DFT results

crystal; symmetry; case; observed; theory; remark; result
SrOsO5 (strontium osmium oxide); #129; -; -; r2SCAN+rVV10; -; magnetic moment 0.00 μB/atom
Ba2IrAu intermetallic; #225; -; -; PBE; -; "density 9.49 g/cm³; energy above competing phases 128 meV/atom; cohesive energy 3.81 eV/atom; states at Fermi level 0.17 per eV per atom"
LaNi2B2 (lanthanum nickel boride); #139; -; -; r2SCAN; -; formation energy -0.40 eV/atom
CaSn3; Pm-3m; compare: mixture; volume 26.49 Å³/atom (diffraction), formation enthalpy -180 kJ/mol (give or take 0.044, at 298 K); PBEsol; -; "volume in PBEsol 25.78 Å³ per atom; formation energy in PBEsol -0.450 eV per atom"
BaNiSi (barium nickel silicide); #62; (100) slab, NM calculation; -; r2SCAN; -; work function 3.33 eV
20 µm thick 3C-AlGa3N4 layer doped at 2 × 10¹⁵ cm⁻³; -; -; -; PBE bands corrected to HSE06 with PBE electron-phonon scattering, in an energy-diffusion equation; -; field at which electrons ionise 10⁴ times per cm 3.56 MV/cm
rock-salt LuSe; #225; -; -; PBE; -; calculated band gap 0.00 eV
CuCr2O7 (copper chromium oxide); #15; -; -; r2SCAN; the magnetic order is undecided; "largest atomic moment 0.66 μB; magnetisation 0.00 T; lead of parallel spins over the best other order 0.0 meV per magnetic atom"
RbInW2O8; P-3m1; -; -; r2SCAN; -; "density 5.10 g/cm³; energy above competing phases 18 meV/atom; cohesive energy 5.73 eV/atom"
BaLaAu; P63mc; -; -; r2SCAN+rVV10; -; volume 40.6 Å³/atom
La2Al12H; Amm2; no spin; -; r2SCAN; -; volume 18.6 Å³/atom
ScInS3 (scandium indium sulfide); #141; phosphorus-on-sulfur substitution; -; r2SCAN, against HSE06's band edges; -; "defect's donor level, below the conduction-band bottom 1.31 eV; defect's acceptor level, above the valence-band top 1.11 eV; defect's deepest level, from the nearer band edge 1.11 eV"